First-principles data

PrBi2O4I (P4/mmm), at 4 GPa by PBEsol -> volume 17.5 Å³ per atom [observed: PrBi2O4I (P4/mmm) at ambient pressure: volume 18.94 Å³/atom (diffraction)]
C1 Si3 (P3m1) by GFN1-xTB (tight binding) -> volume 16.3 Å³ per atom
C1 Pb1 Si1 Sn1 (P3m1) by SevenNet-l3i5 (machine-learned potential) -> volume 22.7 Å³ per atom
GaAlAsSb (R3m) by HSE06@PBE -> calculated smallest direct gap 0.807 eV
C4 Nb1 Ti1 W2 (Pmm2), external pressure of 5 GPa by LDA -> density of states within about 0.2 eV of the Fermi level 0.637 states/eV per atom
CaO3 (Pmm2) by PBE+D3(BJ) -> formation energy -1.00 eV per atom
Fe2 S1 Se1, freestanding sheet, uniaxial Δa/a0 = -1.5%, with a the shortest lattice vector by r2SCAN -> calculated band gap 0.00 eV
L12 NiAu3 (Pm-3m), under uniaxial strain of -1.5% in the [110] direction by PBE (remark: doubtful) -> density of states within about 0.2 eV of the Fermi level 0.627 states/eV per atom, mean Fermi velocity 4.972 10⁵ m/s